DFT results

With r²SCAN+SOC, we obtain for Rh2Cu3 (R-3m) a calculated band gap of 0.00 eV.
Calculations on Ta2W2Ti (P-1, triclinic) with LDA yield a calculated band gap of 0.00 eV.
Calculations on Cu6SnWSeS7 (R3m, rhombohedral) with HSE06 yield a calculated band gap of 1.65 eV.
Calculations on Ga3P2As (Imm2) (on the lattice of Al3P2As) with r²SCAN yield a calculated band gap of 1.71 eV.
With LDA, we obtain for Mg6CuAl (Amm2) a calculated band gap of 0.00 eV.
With HSE06, we obtain for VPdS2 (R-3m) a calculated band gap of 0.00 eV.
Calculations on V2O5 (P-1, triclinic) (+1% uniaxial strain along [100]) with optB88-vdW yield a calculated band gap of 1.73 eV. When unstrained V2O5 (Pmmn) is measured, the band gap is 2.3 eV.
With LDA, we obtain for Mg2Zn2S3Te (P3m1, trigonal) (remark: doubtful: the gap is so narrow that the bands may be crossed or inverted) a calculated band gap of 0.04 eV.
Calculations on Mg2GeZnO4 (Pmm2, orthorhombic) (on the lattice of Mg2SnZnO4) with PBEsol yield a calculated band gap of 1.30 eV.
With HSE06+D3, we obtain for solid hydrogen peroxide (HO) (+2.4% biaxial strain in the (110) plane, other dimensions held) a calculated band gap of 7.28 eV.
With HISS, we obtain for ScIn3GaN5 (R3m, rhombohedral) (-0.75% biaxial strain in the (0001) plane) a calculated band gap of 2.19 eV.
With PBEsol0+SOC, we obtain for CaCdO2 (P3121, trigonal) a calculated band gap of 3.61 eV. As measured, Cd0.5Ca0.5O (alloy, Fm-3m) has an optical gap of 2.83 eV.
With AM05, we obtain for Ga4AlN2As3 (R3m, rhombohedral) (on the lattice of Ga4AlN2P3) a calculated band gap of 0.00 eV.
With HSE06, we obtain for BaLa2O3 (P-3m1, trigonal) a calculated band gap of 0.00 eV.
With MGGAC, we obtain for ilmenite-type LiNbO3 (R-3) a calculated band gap of 4.68 eV. Experimentally, LiNbO3 (R3c) has a band gap of 4.0 eV (approximate value).
Calculations on t-Se (-0.75% uniaxial strain along [1-100]) with HSE06+D3 yield a calculated band gap of 2.09 eV. Experiment gives unstrained Se (P3121) a band gap of 1.85 eV.
Calculations on ScZrRhCu (F-43m, cubic) (+2.25% biaxial strain in the (001) plane, other dimensions held) with PBEsol yield a calculated band gap of 0.00 eV.
With GW (G₀W₀@r²SCAN), we obtain for K4IClBr2 (I-4, tetragonal) (+1.5% biaxial strain in the (001) plane) a calculated band gap of 6.81 eV.
Calculations on CsLaSTe (R3m, rhombohedral) with HSE06 yield a calculated band gap of 2.33 eV.
With GFN1-xTB (tight binding), we obtain for β-Si3N4 (P63/m, hexagonal) (at 6 GPa) a calculated band gap of 5.03 eV. Experimentally, Si3N4 (amorphous) at ambient pressure has a band gap of 4.8 eV (photoelectron spectroscopy).
With HSE06, we obtain for chalcopyrite MgSnSb2 a calculated band gap of 0.94 eV.
Calculations on Cs2Ga2As2O (C2/m, monoclinic) with SCAN+rVV10 yield a calculated band gap of 1.20 eV.
With LDA+U, we obtain for KCoO2 (P4/nmm) (-2% biaxial strain in the (001) plane) (remark: not the ground state) a calculated band gap of 0.75 eV.
Calculations on Ga3AlP2Sb2 (P3m1, trigonal) (on the lattice of Ga3AlP2As2) with N12-SX yield a calculated band gap of 0.55 eV.
With r²SCAN, we obtain for W2NiAl3 (R-3m, rhombohedral) (-4.5% uniaxial strain along [0001]) a calculated band gap of 0.00 eV.
Calculations on MnInNO (Pmc21) (on the lattice of MgInNO) with r²SCAN yield a calculated band gap of 0.00 eV.
Calculations on ErTeF (P4/nmm, tetragonal) with PBEsol+U yield a calculated band gap of 0.00 eV.
Calculations on BeZn3S2Se2 (Pm, monoclinic) with r²SCAN yield a calculated band gap of 2.43 eV.
Calculations on AuGaTe2 (I-42d) (on the lattice of AuInTe2) with HSE06 yield a calculated band gap of 0.00 eV.
Calculations on rutile SnO2 (P42/mnm, tetragonal) (-0.75% biaxial strain in the (100) plane) with HISS yield a calculated band gap of 4.49 eV. In the lab, unstrained SnO2 (P42/mnm) shows a band gap of 3.62 eV (300 K).
With LDA, we obtain for K2HgSiSe4 (I-42m) (-2.4% uniaxial strain along [001]) a calculated band gap of 1.74 eV.
Calculations on Hf2SiGeO8 (C222, orthorhombic) with evGW0@PBEsol yield a calculated band gap of 5.83 eV.